Computed values

PBE predicts that ScPt3 (space group Pm-3m) (at the lattice parameters of ScGa3) (remark: without LO-TO splitting) has a top optical phonon of 169 cm-1.

PBEsol predicts that MnIr3 (space group P6_3/mmc) (remark: not the ground state) has a volume of 13.4 Å³/atom.

WC predicts that α-tin (space group Fd-3m) has a Poisson's ratio (Hill average) of 0.280, a Vickers hardness (empirical estimate) of 3.324 GPa, a longitudinal speed of sound in a polycrystal of 3.599 km/s, a transverse speed of sound in a polycrystal of 1.990 km/s and an elastic Debye temperature of 200.9 K. As measured, it has a Debye temperature of 210 K (gray, calorimetric, low-temperature limit). As measured, Sn (I41/amd) has a Poisson's ratio of 0.33 (293 K, annealed), a Vickers hardness of 7 kgf/mm² (microhardness), a longitudinal speed of sound of 3.43 km/s and a transverse speed of sound of 1670 m/s, or 1.67 km/s (298 K, rolled).

SevenNet-0 (machine-learned potential) gives InGaAlN3 (space group Cm) (uniaxial strain ε = +1% along [100]) a volume of 12.7 Å³/atom.

PBEsol predicts that MnAu (space group Pm-3m) (remark: not the ground state) has a bulk modulus of 137 GPa.

GFN1-xTB (tight binding) gives HfSi4C5 (space group R3m) a bulk modulus of 171 GPa.

PET-MAD-S 1.6 (machine-learned potential) predicts that CuYS2 (space group I-42d) has a volume of 23.1 Å³/atom. Experimentally, CuYS2 (Pnma) has a volume of 21.06 Å³/atom (diffraction).

PBE gives an atomically thin sheet of CoCl2 (cobalt(II) chloride) (uniaxially strained by +2% along a shortest lattice vector) a net moment of 1.00 μB/atom.

PBE gives Sr2ZrMnO6 (space group P4/mmm) (remark: not the ground state) a volume of 13.1 Å³/atom.

PBEsol gives ordered CdSe0.5Te0.5 (space group P3m1) a bulk modulus of 46 GPa.

PET-OMat-S+D3(BJ) (machine-learned potential) predicts that InGa2Al3As6 (space group Pm) has a volume of 23.7 Å³/atom.

r²SCAN0 gives Ba2TiSnO6 (space group Fm-3m) a calculated band gap of 5.76 eV.

LDA predicts that IrRh2Al3 (space group C2/m) has a calculated band gap of 0.00 eV.

PET-OMat-S (machine-learned potential) gives Mg2ZnO3 (space group P-3m1) (under biaxial strain of +3% in the (0001) plane) an energy relative to the unstrained cell of 18.17 meV/atom and a mean in-plane stress, positive in tension of 9.487 GPa.

LDA predicts that AgCuPdIn (space group F-43m) has a density of states within about 0.2 eV of the Fermi level of 0.328 states/eV per atom and a mean Fermi velocity of 11.11 10⁵ m/s.

r2SCAN predicts that Ca4VNbO8 (space group Cmmm) has a largest spin moment on one atom of 1.640 μB.